tetragonal GaTi₂Zn [P4/mmm] | PBEsol (remark: without LO-TO splitting) | highest optical phonon frequency at Γ: 323 cm-1
TiRh [P4/mmm], -1.5% uniaxial strain along [001] | PET-MAD-S 1.6 (machine-learned potential) | cell volume per atom: 14.8 Å³/atom [observed: unstrained TiRh (P4/mmm): volume 14.95 Å³/atom (diffraction)]
rhombohedral BiFeGa₂O₆ [R3] | TASK (remark: not the ground state) | largest atomic spin magnetic moment: 4.219 Bohr magnetons
monoclinic ordered In₀.₆Ga₀.₄As [C2], biaxial ε_∥ = +2.4%, (100) plane | PBEsol | calculated band gap: 0.00 eV
cubic ordered Ta₀.₆₂₅Nb₀.₃₇₅ [Im-3m] | r²SCAN-L | cell volume per atom: 18.2 Å³/atom
beta-tridymite O₂Si [P6₃/mmc], +1.2% shear deformation between [1-100] and [0001] | HSE06 | calculated band gap: 7.18 eV [observed: unstrained O2Si (phase not stated): band gap 9.0 eV (300 K)]
orthorhombic B₆Nb₅ [Cmmm], biaxial ε_∥ = -2.4%, (100) plane | PBEsol | cell volume per atom: 10.2 Å³/atom
orthorhombic IrPt₃W₄ [Fmm2], uniaxial strain ε = -0.8% along [010] | r2SCAN | length of lattice vector a: 5.503 Å | lattice constant b: 8.889 Å | c lattice constant: 9.898 Å | D_calc: 20.75 g cm⁻³ | avg. NN distance r_NN: 2.740 Å | shortest bond length from W to its first coordination sphere: 2.737 Å
cubic Co₄SnU [F-43m] | HISS | density of states within about 0.2 eV of the Fermi energy: 0.471 states/eV per atom
Nb2TaAu2 [I4/mmm] | LDA | density of states within about 0.2 eV of the Fermi energy: 0.678 states/eV per atom
monoclinic La₂O₇Zr₂ [C2/m] | HSE06 | calculated band gap: 5.56 eV
Ba2InBi5 [I4mm], -1.2% uniaxial strain along [110] | PBEsol | ⟨ε_⊥⟩: 0.509 %
tetragonal BPd [I4₁/amd] | r2SCAN | D_calc: 9.212 g cm⁻³ | avg. NN distance r_NN: 1.999 Å | length of lattice vector a: 3.360 Å | c lattice constant: 14.97 Å | average distance from the Pd site to its 7 nearest neighbors: 2.406 Å
rhombohedral CdLaSSb [R-3m], lattice fixed to that of LaZnSbS | r2SCAN | avg. NN distance r_NN: 2.804 Å | average distance from the Cd site to its 4 nearest neighbors: 2.861 Å
tetragonal BaGe₂PbRu [I4mm] | PBEsol (remark: without LO-TO splitting) | highest optical phonon frequency at Γ: 233 cm-1
orthorhombic AgPt₅ [Cmmm] | EAM (force field) (remark: without LO-TO splitting) | highest optical phonon frequency at Γ: 183 cm-1